Simulation summary

With DFT-r2SCAN, we obtain for CuAl2-type Ta2Ni (under biaxial strain of -1% in the (100) plane) a lattice constant c of 4.794 Å, a crystal density of 15.23 g/cm³, an avg. NN distance rNN of 2.539 Å, a smallest first-neighbour distance of tantalum of 2.610 Å, a maximum first-shell Ta–neighbour separation r_max of 3.319 Å and a strain component in the direction normal to (100) of 0.924 %. When unstrained Ta2Ni (I4/mcm) is measured, a = 6.216, c = 4.872 Å (diffraction). With DFT-PBEsol, we obtain for trigonal barium phosphide (Ba3P2) (space group No. 164) (remark: doubtful) a lattice constant c of 6.726 Å. Calculations on wurtzite cadmium selenide (space group No. 186) (under biaxial strain of +1% in the (10-10) plane) with DFT-r2SCAN yield a lattice constant c of 7.149 Å, a crystal density of 5.457 g/cm³, an avg. NN distance rNN of 2.659 Å, a smallest first-neighbour distance of cadmium of 2.659 Å, a maximum first-shell Cd–neighbour separation r_max of 2.672 Å and a strain component in the direction normal to (10-10) of -1.117 %. As measured, unstrained CdSe (cadmoselite, P63mc) has a density of 5.6738 g/cm³ (X-ray density). As measured, unstrained CdSe (hexagonal, P63mc) has a = 4.3, c = 7.02 Å (single crystal). Calculations on rhombohedral Ru2CoAl4 (space group No. 166) (+2% strain applied along the [11-20] axis) with DFT-r2SCAN yield a lattice constant c of 19.85 Å, a crystal density of 6.147 g/cm³, an avg. NN distance rNN of 2.496 Å, a smallest first-neighbour distance of cobalt of 2.498 Å, a maximum first-shell Co–neighbour separation r_max of 2.582 Å and a mean lateral strain ε_lat of -0.557 %. With HSE06+D3, we obtain for trigonal TiP2O6F2 (space group No. 164) (remark: doubtful: two programs disagree under rVV10) a lattice constant c of 6.011 Å. With DFT-r2SCAN, we obtain for InGaN2 (space group P-4m2) (-1% biaxial strain in the (100) plane) a lattice constant c of 4.750 Å, a crystal density of 6.661 g/cm³, an avg. NN distance rNN of 2.009 Å, a smallest first-neighbour distance of indium of 2.134 Å, a maximum first-shell In–neighbour separation r_max of 2.137 Å and a strain component in the direction normal to (100) of 0.711 %. With r2SCAN+rVV10, we obtain for NiRe2O8 (space group P-3m1) (+3% biaxial strain in the (0001) plane) (remark: doubtful) a lattice constant c of 5.536 Å, a crystal density of 5.733 g/cm³ and a strain component in the direction normal to (0001) of -7.433 %. In the lab, unstrained NiRe2O8 (trigonal, P-3m1) shows a = 5.669, c = 6.144 Å. With DFT-HSE06, we obtain for monoclinic AgInTe2O8 (space group No. 12) (under biaxial strain of +3% in the (001) plane) (remark: doubtful: two programs disagree under PBEsol) a lattice constant c of 7.697 Å.